Hf2Fe7 (space group C2/m), +3.38% shear strain between [100] and [010]
functional: N12
DOS near E_F (about ±0.2 eV): 0.963 states/eV per atom
near-E_F spin polarization: -31.32 %
maximum atom-resolved spin moment: 2.186 μ_B

InAl2P2As (space group P3m1)
functional: GFN1-xTB (tight binding)
mean atomic volume: 23.0 Å³/atom

Hg4Cd3Se2Te5 (space group R3m), lattice parameters set to Hg4Zn3Se2Te5 values
functional: HSE06
calculated band gap: 0.18 eV

Mg3P2O8 (space group Cmce), (001) plane strained biaxially by -1%
functional: r2SCAN
electron effective mass: 0.45 mₑ

KGaBr6 (space group P1), -2% strain applied along the [001] axis
functional: PBEsol
calculated smallest direct gap: 2.228 eV

NbMnNi2 (space group I4/mmm), lattice parameters set to MoMnNi2 values
functional: r2SCAN+rVV10
DOS near E_F (about ±0.2 eV): 0.575 states/eV per atom
average electron speed at the Fermi level: 4.298 10⁵ m/s
near-E_F spin polarization: -48.47 %
maximum atom-resolved spin moment: 2.777 μ_B

HgFeC4N4S4 (space group I-4)
functional: r2SCAN
a-axis length: 11.26 angstrom
c-axis length: 4.388 angstrom
density: 2.916 g/cc
nearest-neighbor distance averaged over all atoms: 1.462 angstrom

Nb2CoCu (space group I4/mmm), +1.5% strain applied along the [110] axis
functional: r2SCAN+rVV10
mean atomic volume: 14.4 Å³/atom

CaOF (space group C2/m)
functional: SevenNet-0 (machine-learned potential)
B_0: 68 GPa

C4HN5 (space group P21/c), under 6 GPa pressure
functional: r2SCAN+D3(BJ)-ATM
calculated band gap: 3.93 eV

KFeO6Br (space group P312), under 5 GPa pressure
functional: B1WC
maximum atom-resolved spin moment: 1.776 μ_B

SrV3O8 (space group P21/m)
functional: HSE06
total magnetic moment per atom: 0.08 μB/atom

CaIn2Te4 (space group I422)
functional: HSE06
density: 5.411 g/cc
nearest-neighbor distance averaged over all atoms: 2.904 angstrom
a-axis length: 8.227 angstrom
c-axis length: 7.073 angstrom
mean distance d_avg of the 4 nearest atoms from the In site: 2.808 angstrom

Ge7Si2C (space group R3m), under 6 GPa pressure
functional: r2SCAN
a-axis length: 3.749 angstrom
c-axis length: 46.35 angstrom
density: 5.091 g/cc
nearest-neighbor distance averaged over all atoms: 2.254 angstrom
smallest first-neighbour distance of germanium: 1.983 angstrom
longest Ge–neighbour distance in the first coordination sphere: 2.383 angstrom

SbS2 (space group C2/m), (001) plane strained biaxially by -3%
functional: r2SCAN+D3(BJ)
a-axis length: 14.82 angstrom
cell parameter along the b axis: 3.785 angstrom
c-axis length: 11.68 angstrom
density: 4.409 g/cc
nearest-neighbor distance averaged over all atoms: 2.335 angstrom
smallest first-neighbour distance of sulfur: 2.060 angstrom

Ni2AuIn2 (space group P3m1)
functional: r2SCAN+SOC
mean atomic volume: 16.8 Å³/atom

Zr2TiTaS8 (space group P-3m1)
functional: PBEsol+SOC
calculated band gap: 0.00 eV

SnAsSe2 (space group P21/m), lattice parameters set to SnSbSe2 values
functional: HSE06
DOS near E_F (about ±0.2 eV): 0.177 states/eV per atom

VPtSe2Te2 (space group Cm), spin spiral, turn angle 120°
functional: LDA
remark: doubtful
energy relative to the ferromagnetically initialized solution: 11.14 meV per V atom

cubic Laves phase HfFe2
functional: r2SCAN+rVV10
DOS near E_F (about ±0.2 eV): 0.474 states/eV per atom
near-E_F spin polarization: -2.68 %
maximum atom-resolved spin moment: 2.410 μ_B

In5GaAlN7 (space group R3m)
functional: HSE03
calculated band gap: 1.45 eV

ordered Sc0.5In0.5N (space group R-3m), lattice parameters set to YScN2 values
functional: PET-MAD-S 1.6 (machine-learned potential)
remark: without LO-TO splitting
maximum zone-center phonon frequency (no LO-TO splitting): 539 1/cm

Sn2Si2CGe3 (space group Cmm2)
functional: r2SCAN
mean atomic volume: 21.3 Å³/atom

TaCo4Au (space group F-43m), ferromagnetic (001) sheets with alternating magnetization
functional: PBEsol
mean atomic volume: 12.0 Å³/atom

Mg3Hg2Se5 (space group R3m)
functional: r2SCAN
density: 5.234 g/cc
nearest-neighbor distance averaged over all atoms: 2.602 angstrom
a-axis length: 4.277 angstrom
c-axis length: 52.21 angstrom
mean distance d_avg of the 4 nearest atoms from the Mg site: 2.588 angstrom

KCd2Ge2As3 (space group R-3m)
functional: vdW-DF-cx
mean atomic volume: 25.9 Å³/atom

ScCoTiSi2 (space group C2/m)
functional: PET-OMat-S (machine-learned potential)
ΔH_f: -0.78 eV atom⁻¹

6R-TaSe2 (space group R3m), at 1.5 GPa
functional: rVV10
mean atomic volume: 22.1 Å³/atom
observed: TaSe2 (P63/mmc) at ambient pressure: volume = 21.75 Å³/atom (diffraction)

ZrTiWTe6 (space group P-31m)
functional: HSE06
DOS near E_F (about ±0.4 eV): 0.334 states/eV per atom

Ho5Fe2C7 (space group Cmmm)
functional: PBE
a-axis length: 7.677 angstrom
cell parameter along the b axis: 14.11 angstrom
c-axis length: 3.471 angstrom

Ba5P2OSe (space group P4/mmm)
functional: MACE-MPA-0 (machine-learned potential)
remark: without LO-TO splitting
maximum zone-center phonon frequency (no LO-TO splitting): 279 1/cm

CaMgSn2Al (space group I-4m2)
functional: HSE06
remark: doubtful: it includes the strain energy of another functional's geometry
ΔH_f: -0.27 eV atom⁻¹